First-principles data

We ran PET-OMat-S (machine-learned potential) on CsCl-type CoSi [Pm-3m] (+1.2% biaxial strain in the (111) plane) and found that its frequency of the lowest Γ-point optical mode (negative values denote imaginary frequencies) is 238.1 cm-1.

We ran r²SCAN+rVV10+SOC on Zr3Nb2N5 [R-3m] and found that its DOS near E_F (about ±0.2 eV) is 0.371 states/eV per atom.

When NaAgNb2O6 [R3] is calculated with SevenNet-l3i5 (machine-learned potential), the mean atomic volume is 13 Å3/atom.

We ran DFT-PBE on WMoS4 [P-6m2] and found that its calculated band-gap energy is 0.9 eV. In experiments on WMoS4 (alloy, P63/mmc), the band gap is 1.4 eV (photoluminescence at ambient conditions).

When AlIn2P2Sb [P3m1] is calculated with PET-OMat-S (machine-learned potential), the heat of formation is -0.2 eV/atom.

When Si3GeSn2 [Imm2] is calculated with RPBE, the calculated minimum vertical band gap is 0.315 eV.

When AlGa2NAs2 [P3m1] is calculated with DFT-PBE, the mean atomic volume is 19 Å3/atom.

We ran DFT-PBEsol on double perovskite ZrLa2MgO6 (ε_[100] = -0.75%, uniaxial) (remark: doubtful) and found that its CBM effective mass is 1.37 m_0.

When GeO2 [I41/amd] is calculated with DFT-PBEsol, the theoretical density is 5.525 g/cc, the mean nearest-neighbour distance is 1.874 Å, the cell length a is 3.720 Å, the cell length c is 9.089 Å and the min. NN distance for Ge is 1.874 Å. Experiment gives GeO2 (phase not stated) a density of 4.25 g/cm³.

When AgK5Se3 [P-62m] ((0001)-plane biaxial strain: +1.5%, cell clamped out of plane) is calculated with PBE+D3(BJ), the calculated band-gap energy is 1.1 eV.

We ran PBE0@PBE on Cd2Cs2Br3F3 [R-3m] and found that its calculated minimum vertical band gap is 2.739 eV.

We ran DFT (LDA) on Co4GaGe3 [R3] and found that its DOS near E_F (about ±0.2 eV) is 0.870 states/eV per atom, its spin polarization P close to the Fermi level is -23.65 % and its largest atomic spin magnetic moment is 0.170 Bohr magnetons.

We ran optB88-vdW on VTaC2 [R-3m] and found that its mean atomic volume is 10 Å3/atom.

When La2BeSb2Te [P-6m2] is calculated with PET-OMat-S (machine-learned potential) (remark: doubtful: the cell is unstable against strain in DFT), the stiffness matrix element C11 is 42.01 GPa, the stiffness matrix element C12 is 22.86 GPa, the stiffness matrix element C13 is 28.30 GPa, the stiffness matrix element C33 is 78.04 GPa and the stiffness matrix element C44 is -12.17 GPa.

We ran rev-vdW-DF2 on Pt6MoNb [P-6m2] (ε_[0001] = +2%, uniaxial) and found that its DOS near E_F (about ±0.2 eV) is 0.587 states/eV per atom, its strain energy is 6.320 meV per atom and its axial stress under uniaxial loading (tensile positive) is 6.480 GPa.

When Co2PtNi5 [P4/mmm] is calculated with DFT-PBEsol, the mean atomic volume is 11 Å3/atom.

We ran PBE0@PBE on SnHfS4 [I-4] and found that its calculated band-gap energy is 3.3 eV.

When Fe2V [P-3m1] is calculated with PET-OMat-S (machine-learned potential), the stiffness matrix element C11 is 246.4 GPa, the stiffness matrix element C12 is 143.1 GPa, the stiffness matrix element C13 is 85.16 GPa, the stiffness matrix element C33 is 359.1 GPa and the stiffness matrix element C44 is 27.81 GPa.

When AlIn2Lu [P4/mmm] is calculated with DFT-PBE (remark: doubtful: the k-mesh, or the interpolation on it, may be too coarse), the DOS near E_F (about ±0.2 eV) is 0.458 states/eV per atom and the average electron speed at the Fermi level is 6.569 10⁵ m/s.

When Co8Mo3Ti [P-4m2] ((001) biaxial strain, ε = -1%) is calculated with DFT-PBEsol, the DOS near E_F (about ±0.4 eV) is 1.583 states/eV per atom, the spin polarization P close to the Fermi level is -9.83 %, the largest atomic spin magnetic moment is 0.445 Bohr magnetons, the strain energy is 3.405 meV per atom and the average of the two in-plane principal stresses (tension taken as positive) is -4.415 GPa.

We ran GW (G0W0 from PBE) on tausonite (TiSrO3) (ε_[001] = +2%, uniaxial) and found that its calculated band-gap energy is 3.1 eV. As measured, unstrained TiSrO3 (Pm-3m) has a band gap of 3.2 eV (298 K).

We ran Stillinger-Weber (force field) on ordered CdSe0.5Te0.5 [P2] and found that its G_VRH is 16.55 GPa and its Hill Young's modulus E_H is 45.15 GPa.

We ran PET-OMat-S (machine-learned potential) on Mg3S2Se [P31m] and found that its heat of formation is -1.4 eV/atom.

When ZrSr2CN4 [C2/m] is calculated with DFT-PBE, the DOS near E_F (about ±0.2 eV) is 0.447 states/eV per atom.

We ran HSE03 on Pb2ZrTiO6 [P4mm] (-2% uniaxial strain along [001]) and found that its calculated minimum vertical band gap is 3.917 eV.

When CoZn [P-6m2] (+1.5% biaxial strain in the (0001) plane) is calculated with CHGNet 0.3.0 (machine-learned potential) (remark: without LO-TO splitting), the highest Γ-point phonon frequency is 257 cm-1.

We ran DFT-PBE on TaHfC2 [P4/mmm] (at the lattice parameters of TiTaC2) and found that its bulk modulus K is 410 GPa.

When SnZrHfO6 [P3m1] is calculated with DFT-PBE, the cell length a is 3.576 Å, the cell length c is 9.074 Å, the theoretical density is 8.006 g/cc, the mean nearest-neighbour distance is 2.201 Å, the shortest center-to-vertex distance in the O coordination polyhedron is 2.194 Å and the longest O bond length in the first coordination shell is 2.588 Å.

We ran PBE+D3(BJ) on GaBNP [P-6m2] (+0.8% uniaxial strain along [11-20]) and found that its ⟨ε_⊥⟩ is -0.156 %.

We ran DFT-PBEsol on Mg2RbAsSe [I-4m2] and found that its theoretical density is 3.010 g/cc, its mean nearest-neighbour distance is 2.671 Å, its cell length a is 4.665 Å and its mean distance between the magnesium site and the 3 closest atoms is 2.566 Å.

We ran GFN1-xTB (tight binding) on MoSSe [P-6m2] ((0001) biaxial strain, ε = +2%) (remark: doubtful: it relaxed to a cell whose proportions differ from the given one's by over 8%) and found that its strain energy is 7.818 meV per atom and its average of the two in-plane principal stresses (tension taken as positive) is 3.193 GPa.

When InCuS2 [P63/mmc] is calculated with SevenNet-0 (machine-learned potential), the G_VRH is 13.03 GPa, the Hill Young's modulus E_H is 36.20 GPa, the stiffness matrix element C11 is 62.68 GPa, the stiffness matrix element C12 is 30.89 GPa, the stiffness matrix element C13 is 42.46 GPa and the stiffness matrix element C33 is 200.6 GPa.